DFT results

Crystal & Space group & System & measured & Theory & Formation enthalpy [eV per atom] \\
\hline
F4GdNa & P1, no. 1 & - & F4GdNa (alloy, P-6): formation enthalpy = -2306 kJ/mol (298 K, oxide melt solution calorimetry) & r2SCAN meta-GGA & -3.96 \\
Co3N & P6322, no. 182 & - & - & r2SCAN meta-GGA & 0.17 \\
Co2Gd3Ge7 & Cmmm, no. 65 & - & - & r2SCAN meta-GGA & -0.56 \\
CN36Zr30 & Cm, no. 8 & spin-paired calculation & - & r2SCAN meta-GGA & -1.74 \\
ScNi3As2 & C2/m & - & - & r2SCAN meta-GGA & -0.68 \\
ReSiTa & P-62m, no. 189 & - & - & r2SCAN meta-GGA & -0.53 \\
CaCd8Se4Te12Zn7 & P1, no. 1 & - & - & HSEsol & -0.66 \\
B24Ca12O72SnTi11 & P-1, no. 2 & - & - & r2SCAN meta-GGA & -3.01 \\
Al5Fe6Ga & C2/m, no. 12 & - & - & r2SCAN meta-GGA & -0.17 \\
Ni2Te3V & P21/m, no. 11 & - & - & r2SCAN+rVV10 & -0.34 \\
FeO36Zn35 & P3m1, no. 156 & - & - & r2SCAN meta-GGA & -1.62 \\
Fe7Ga & I4/mmm, no. 139 & - & - & r2SCAN meta-GGA & -0.06 \\